{"formula": "hexagonal-diamond Ge", "sg": "P63/mmc", "case": "-1.2% biaxial strain in the (11-20) plane", "xc": "optB88-vdW", "remark": "without LO-TO splitting", "highest optical phonon frequency at Γ [1/cm]": 277, "expt.": "unstrained Ge (4-layer polytype, P63/mmc): highest zone-centre phonon 299 cm⁻¹ (powder, Raman)"}
{"formula": "W3S8O", "sg": "Cmmm", "case": "at 4 GPa", "xc": "HSE06", "remark": "without LO-TO splitting", "highest optical phonon frequency at Γ [1/cm]": 553}
{"formula": "Li2BaMg2Ga2", "sg": "R-3m", "case": "lattice fixed to that of Li2BaMg2Si2", "xc": "r2SCAN", "calculated bandgap [eV]": 0.0}
{"formula": "AlHfPd2", "sg": "P4/mmm", "xc": "WC", "DOS within ~0.2 eV of EF [states/eV per atom]": 0.673, "average vF [10⁵ m/s]": 4.580}
{"formula": "Mg4SnSe5", "sg": "Immm", "xc": "r2SCAN", "CBM effective mass [m_e]": 0.32}
{"formula": "wurtzite CdO", "xc": "PBEsol", "atomic volume [Å3/atom]": 16, "expt.": "CdO (Fm-3m): volume 12.95 Å³/atom (diffraction)"}
{"formula": "GaAl5P5As", "sg": "Cm", "case": "ε_biax = -1% in the (001) plane", "xc": "r2SCAN", "lattice constant a [angstrom]": 16.79, "unit cell dimension b [angstrom]": 3.858, "c [angstrom]": 7.836, "density [g/cm³]": 2.920, "nearest-neighbor distance averaged over all atoms [angstrom]": 2.365, "shortest As–X distance (X in the first shell) [angstrom]": 2.409}
{"formula": "Sn4AsI2Br3", "sg": "C2/m", "xc": "PET-OMat-S (machine-learned potential)", "incompressibility [GPa]": 15}
{"formula": "chalcopyrite CdGeAs2", "case": "uniaxial [110] strain of -3%", "xc": "MACE-MPA-0+D3(BJ) (machine-learned potential)", "lowest Γ-point phonon frequency excluding acoustic modes (imaginary reported as negative) [1/cm]": 29.67}
{"formula": "CaZnAsI", "sg": "R-3m", "xc": "r2SCAN+D3(BJ)", "formation energy [eV/atom]": -1.3}
{"formula": "PdAl4Si", "sg": "P4/mmm", "xc": "PET-OMat-S (machine-learned potential)", "polycrystalline shear modulus in the Voigt-Reuss-Hill approximation [GPa]": 26.98, "Hill-averaged Young's modulus [GPa]": 73.62, "elastic constant C11 [GPa]": 123.1, "elastic constant C12 [GPa]": 79.80, "elastic constant C13 [GPa]": 74.54, "elastic constant C33 [GPa]": 112.6}
{"formula": "NaAlSnTe2Se2", "sg": "C2", "xc": "r2SCAN", "density [g/cm³]": 4.133, "nearest-neighbor distance averaged over all atoms [angstrom]": 2.554, "lattice constant a [angstrom]": 9.566, "unit cell dimension b [angstrom]": 10.23, "c [angstrom]": 6.489, "interaxial angle β in the conventional cell [°]": 132.6}